## (110)-oriented intermetallic TiCu surface in P4/mmm, tetragonal, 9.3 Å thick
GGA-PBE results
DOS near EF (about ±0.2 eV): 1.403 states/eV per atom

## Al3InO6 (aluminum indium oxide) in R3, rhombohedral
DFT-LDA results
ΔEf: -2.94 eV/atom

## ScInAlN3 in P3m1, neutral Al vacancy, 24-atom cell, from the pure elements
GGA-PBEsol results
defect formation enthalpy ΔHf: 7.51 eV

## ZrTi2 in P-6m2
LAK results
DOS near EF (about ±0.4 eV): 0.967 states/eV per atom

## Mo3CoB3 (molybdenum cobalt boride) in Cmcm, orthorhombic
r2SCAN meta-GGA results
ΔEf: -0.49 eV/atom

## 1T-S2Sn, 2D form, 4-layer
PBE+D3(BJ) results
valence band maximum below the vacuum level: 6.63 eV
observed: S2Sn (P-3m1): ionisation energy = 6.44 eV (single crystal, 300 K, slight surface contamination, possible band bending, XPS)

## Cd5ZnO6 (cadmium zinc oxide) in P-3m1, trigonal, neutral point defect V_{Cd} (site 1 of 3), simulation box of 36 atoms
GGA-PBE results
remark: doubtful: the moment doesn't fit the electron count, so bands are partly filled on this k-mesh
computed energy separation between the highest filled and lowest empty states: 0.000 eV

## In2AlP2As in P3m1
r2SCAN meta-GGA results
unit-cell parameter a: 4.116 Å
unit-cell parameter c: 10.11 Å

## FeMg3O8Si2 in Pmc2_1, orthorhombic
WC results
largest local magnetic moment (spin contribution): 3.465 μ_B

## intermetallic AgCuAl6 in P4/mmm, tetragonal, point defect Zn_{Cu}, 1 out of 4
DFT-LDA results
ΔE_sub: 0.15 eV

## Ag5Pb2O6 (silver lead oxide) in P-31m, trigonal, neutral point defect V_{O}, 26-site supercell, all Δμ = 0 relative to the elemental phases
r2SCAN meta-GGA results
defect formation enthalpy ΔHf: 2.15 eV

## TaTi2C3 in Immm, (010) surface, 8.8 Å film
GGA-PBEsol results
DOS near EF (about ±0.2 eV): 0.237 states/eV per atom

## Y2Sc2InN5 in I4/mmm, (110) surface, 7.1 Å film
r2SCAN+rVV10 results
remark: doubtful: it includes the strain energy of another functional's geometry
γ_surf: 1.28 J/m^2

## α-AlLiO2, neutral point defect V_{Li}, simulation box of 64 atoms
mBJ results
computed maximum gap around the Fermi energy: 8.091 eV
computed energy separation between the highest filled and lowest empty states: 0.000 eV

## NaLi2Ag2F5 (sodium lithium silver fluoride) in Imm2, orthorhombic
GGA-PBE results
crystal density: 4.508 g cm⁻³
⟨dNN⟩: 2.187 Å
unit-cell parameter a: 3.155 Å
cell parameter along the b axis: 4.804 Å
unit-cell parameter c: 16.89 Å
mean interatomic distance between sodium and its 6 nearest neighbouring atoms: 2.354 Å

## BaSn5 in P6/mmm
rVV10 results
remark: doubtful: it includes the strain energy of another functional's geometry
ΔEf: -0.31 eV/atom

## NiCuAl2 in Cm, (010) surface, 4.4 Å film
r2SCAN meta-GGA results
remark: doubtful
DOS near EF (about ±0.2 eV): 0.424 states/eV per atom

## HfSe3SnTe in P3m1, trigonal, point defect Cl_{Se} (site 1 of 3), with 3.7% chlorine
PBE+D3(BJ) results
unit-cell parameter a: 3.821 Å
unit-cell parameter c: 12.43 Å
average distance from the dopant site to its 3 nearest neighbors: 2.820 Å
atomic volume change ΔΩ/Ω0: 0.290 %

## orthorhombic GeN2Zn in Pna2_1, orthorhombic
GGA-PBEsol results
atomic volume: 11.3 Å³ per atom
observed: volume = 11.40 Å³/atom (diffraction)

## B4NP3, 2D form
GGA-PBE results
maximum phonon frequency at Γ (simulation cell): 1090 cm⁻¹

## BaPbTi2O6 (barium lead titanium oxide) in P4mm, tetragonal, neutral point defect Pb_{i}, simulation box of 30 atoms
GGA-PBEsol results
maximum host-atom displacement: 0.984 Å

## Mg2CdZn2O5 (magnesium cadmium zinc oxide) in Cm, monoclinic, neutral point defect H_{i}, simulation box of 30 atoms
GGA-PBEsol results
remark: doubtful: it relaxed to a cell whose proportions differ from the given one's by over 8%
computed maximum gap around the Fermi energy: 0.668 eV
computed energy separation between the highest filled and lowest empty states: 0.000 eV

## intermetallic Pd2AuSn2 in P3m1, trigonal
GGA-PBEsol results
unit-cell parameter a: 4.442 Å
unit-cell parameter c: 5.609 Å
crystal density: 11.21 g cm⁻³
⟨dNN⟩: 2.688 Å
shortest nearest-neighbor distance: 2.608 Å

## MgZnO2 (magnesium zinc oxide) in Cmmm, orthorhombic, (100) surface plane, 3.9 Å thick
r2SCAN meta-GGA results
electron work function: 5.66 eV

## Al2InGaN4 in Pm
HSE03 results
computed bandgap energy: 2.70 eV

## (001)-oriented Cu surface in Fm-3m, cubic, 10.7 Å thick
DFT-LDA results
electron work function: 4.95 eV
observed: work function = 4.6 eV (single crystal, (001) face)

## GeO6Si2 in C222, orthorhombic
GGA-PBEsol results
remark: doubtful: the cell and its end members may not have kept one structure
formation energy referenced to the P6422 phases of SiO2 and GeO2: 3.100 meV/atom

## WMoSi4 (tungsten molybdenum silicide) in Fddd, orthorhombic, point defect Cr_{Mo}, 1 out of 4
SevenNet-l3i5 (machine-learned potential) results
ΔE_sub: 0.85 eV

## ZrNbN2 (zirconium niobium nitride) in P-6m2, hexagonal
PET-OMat-S (machine-learned potential) results
ΔEf: -1.41 eV/atom

## VCr2Ta3C6 (vanadium chromium tantalum carbide) in P3, trigonal
GGA-PBE results
atomic volume: 10.8 Å³ per atom

## CaGe2 (calcium germanide) in P-3m1, trigonal, (11-20) surface plane, 6.1 Å thick
GGA-PBE results
⟨dNN⟩: 2.780 Å
vertical distance between the film's topmost and bottommost nuclei: 4.623 Å
shortest nearest-neighbor distance: 2.499 Å

## BiSSbTe2 in R3m, rhombohedral
DFT-LDA results
lowest zone-centre optic mode frequency (negative when imaginary): 49.58 cm⁻¹